Calculated properties

| Compound | Symmetry | System | Method | Remark | Result | measured |
|---|---|---|---|---|---|---|
| Lu3Ru2Ge3 | Cmcm, #63 | - | r2SCAN | - | theoretical electronic band gap 0.00 eV | - |
| MoInF6 | R-3, #148 | Nb(Mo), substitution level 1/4 | r2SCAN | doubtful: two programs disagree under PBEsol | total magnetic moment per cell 11 μ_B | - |
| wurtzite gallium(III) arsenide | - | Li(Ga), substitution level 1/18 | HSE06 | doubtful: it includes the strain energy of another functional's geometry | energy of substitution 1.85 eV | - |
| 3C-aluminum nitride | - | Co(Al), x_Co = 3.7% | PBEsol+SOC | - | total magnetic moment per cell 3.995 μ_B; maximum site-projected spin moment 2.618 μ_B; largest magnitude of the atomic orbital moment μL 0.096 μ_B | - |
| RuCu2Al6 | P-3m1 | (10-11) surface, 9.9 Å film | optB88-vdW | - | density of states within about 0.2 eV of the Fermi energy 0.492 states/eV per atom | - |
| FePt2Ni8 | C2/m | - | MACE-MPA-0 (machine-learned potential) | - | atomic volume 12.0 Å³ per atom | - |
| Ga4AlN3P2 | C2 | (100) surface, 15.4 Å film | HSE06 | - | theoretical direct band gap 1.272 eV | - |
| Cs2K2ZnSb2 | R-3m, #166 | V(Sb)^{0}, vs. pure elements, 28 atoms/cell | PET-OMat-S (machine-learned potential) | - | formation energy E_f 1.99 eV | - |
| M'-yttrium tantalate | - | Ca(Y), substitution level 1/4 | r²SCAN+D3(BJ)-ATM | - | total magnetic moment per cell 0.948 μ_B; maximum site-projected spin moment 0.073 μ_B | - |
| 1T-tantalum carbosulfide | - | 2D sheet, 1L | HSE06+D3(BJ) | doubtful: it includes the strain energy of another functional's geometry | formation energy -1.04 eV/atom | - |
| AlBAs2 (11-20) | R3m, #160 | slab thickness = 9.2 Å | HSE06 | - | electron affinity χ 4.33 eV | - |
| CuIrS2 | R-3m | - | PET-OMat-S (machine-learned potential) | - | formation energy -0.29 eV/atom | - |
| NbPd6Cu | P4/mmm | neutral Nb vacancy, 32-atom cell, from the pure elements | HSE06 | doubtful: it includes the strain energy of another functional's geometry | formation energy E_f 4.14 eV | - |
| Cs2SrMgBi2 | P-4m2 | Li substituting for Mg, 1 in 4 | r2SCAN | - | unit-cell edge length a 5.441 Å; lattice constant c 9.093 Å; mean dopant-site bond length (CN = 4) 3.340 Å; ΔV_atom/V_atom 0.886 % | - |
| La3NPBi (010) | P2_1/m, #11 | slab thickness = 4.3 Å | r²SCAN+SOC | - | electron affinity χ 2.53 eV | - |
| LiO (lithium peroxide) | Pnma, #62 | (010) surface plane, slab thickness = 9.8 Å | r2SCAN | - | surface formation energy 0.76 J/m² | - |
| Mo5Pt4 (110) | I4/mmm, #139 | slab thickness = 5.9 Å | HSE06 | doubtful: it includes the strain energy of another functional's geometry | surface formation energy 2.19 J/m² | - |
| SrLaCoH6 | F-43m | (110) surface, 10.3 Å film | HISS | doubtful: it includes the strain energy of another functional's geometry | surface formation energy 0.92 J/m² | - |
| Cd2In2O5 | R3m, #160 | - | r²SCAN+D3(BJ) | doubtful: it includes the strain energy of another functional's geometry | formation energy -1.52 eV/atom | - |
| CoAg | P-3m1 | (10-10) surface, 9.3 Å film | PBEsol | - | electron work function 4.77 eV | - |
| TaW6Al | P4/mmm, #123 | - | TASK | - | density of states within about 0.4 eV of the Fermi energy 0.624 states/eV per atom | - |
| Ta3TiVC5 | R3m, #160 | Vac(V)^{0}, 40-atom host supercell | r2SCAN | - | density of states within about 0.4 eV of the Fermi energy 0.307 states/eV per atom | - |
| ZrSHBr | R3m | - | rVV10 | - | formation energy -1.37 eV/atom | - |
| Mn (manganese metal) | P6_3/mmc, #194 | - | PBEsol | - | atomic volume 10.3 Å³ per atom | Mn (I-43m): volume 12.20 Å³/atom (diffraction) |
| Ta6Ir5Ru3Al2 | I4mm | - | PBEsol | - | formation energy -0.57 eV/atom | - |
| GeBiSbTe4 | C2/m, #12 | - | rev-vdW-DF2 | - | hole effective mass mh* harmonically averaged over directions 0.062 m_0 | - |
| Co8Si (110) | I4/mmm, #139 | slab thickness = 20.8 Å | AM05 | - | magnetization M 1.28 μ_B/atom | - |
| Ta3NbC2N2 | P-6m2, #187 | V(C)^{0}, 32-atom host supercell | r2SCAN | - | density of states within about 0.4 eV of the Fermi energy 0.430 states/eV per atom | - |
| PdAgO2 | P2/m, #10 | V(Pd)^{0} (4-fold site), vs. pure elements, 24 atoms/cell | PBEsol | - | formation energy E_f 2.23 eV | - |
| Ca2ZnGa4Al3 | P-4m2, #115 | Sn(Zn), substitution level 1/4 | HSE12 | - | density of states within about 0.4 eV of the Fermi energy 0.160 states/eV per atom | - |
| ZrSSe | P2/m | - | rVV10 | - | theoretical electronic band gap 0.36 eV | ZrSSe (P-3m1): band gap 1.46 eV (single crystal, n-type, approximate) |
| K2HgSiTe4 | I-42m, #121 | In(Hg), substitution level 1/4 | HSE06 | - | theoretical width of the largest electronic gap close to EF 1.315 eV; theoretical HOMO-LUMO energy gap ΔEHL 0.000 eV | - |